First-principles data

Measurements on CaMg2N2 (P-3m1) find a band gap of 3.25 eV (powder, optical reflectance). We ran HSE06 on CaMg2N2 (space group No. 164) and found that its calculated smallest direct band-gap energy E_g,dir is 3.25 eV.
When Pr2Si2O7 (space group P21/c) is calculated with HSE06 (remark: 4f levels left out), the calculated smallest direct band-gap energy E_g,dir is 6.93 eV.
When MgInCrO4 (space group No. 74) is calculated with r2SCANh, the calculated smallest direct band-gap energy E_g,dir is 3.89 eV, the calculated electronic band gap E_g with SOC included is 3.89 eV, the theoretical density is 5.27 g/cm³ and the energy above the convex hull of competing phases is 65 meV atom⁻¹.
We ran r²SCAN on Ba3PdAs2 (space group No. 62) and found that its calculated smallest direct band-gap energy E_g,dir is 0.54 eV.